MgPbS2 in C2/m; mBEEF (remark: doubtful: it includes the strain energy of another functional's geometry); formation energy -1.00 eV atom⁻¹
silicon dioxide (SiO2) in Cmc21; vdW-DF-C09 (remark: doubtful: it includes the strain energy of another functional's geometry); formation energy -2.76 eV atom⁻¹ [measured: SiO2 (amorphous, vitreous): formation enthalpy -903.49 kJ/mol, or -3.1213 eV/atom (298 K)]
NaBGeO4 in I-4; HSE06; formation energy -2.10 eV atom⁻¹
silver orthophosphate (Ag3PO4) in R3c; MACE-MPA-0 (machine-learned potential); formation energy -1.21 eV atom⁻¹ [measured: Ag3PO4 (cubic, P-43n): formation enthalpy -990 kJ/mol, or -1.28 eV/atom (298 K)]
Pd4Au3Sn2 in C2/m; r2SCAN; formation energy -0.32 eV atom⁻¹
Sr4Sb2O in I4mm; TM (remark: doubtful); formation energy -1.65 eV atom⁻¹
TiTaNi2Al2Si2 in Pmm2; LDA; formation energy -0.39 eV atom⁻¹
Cs2CaClI3 in Immm; PBEsol; formation energy -1.91 eV atom⁻¹
Zr2Ga in P63/mmc; LDA (remark: doubtful: it includes the strain energy of another functional's geometry); formation energy -0.49 eV atom⁻¹ [measured: Zr2Ga (I4/mcm): formation enthalpy -160 kJ/mol (give or take 0.022, by direct synthesis calorimetry)]
Cu3Al in P63/mmc; vdW-DF-C09; formation energy -0.19 eV atom⁻¹ [measured: Cu3Al (phase not stated): formation enthalpy -16.8 kcal/mol, or -0.182 eV/atom (298 K)]
Y2ZrP3 in I4/mmm; r2SCAN+SOC (remark: doubtful: it includes the strain energy of another functional's geometry); formation energy -1.74 eV atom⁻¹
Rh2InSn in I4/mmm; PBEsol; formation energy -0.41 eV atom⁻¹
Mg2Zn4Se4STe in Cm; MACE-MPA-0 (machine-learned potential); formation energy -0.84 eV atom⁻¹
YAgSe2 in P-421m; LDA (remark: doubtful: it includes the strain energy of another functional's geometry); formation energy -1.21 eV atom⁻¹
Ca3Zn9In2Ga in Fmm2; PBEsol; formation energy -0.24 eV atom⁻¹
FeNiGa6 in Pmn21; LDA (remark: doubtful: it includes the strain energy of another functional's geometry); formation energy -0.29 eV atom⁻¹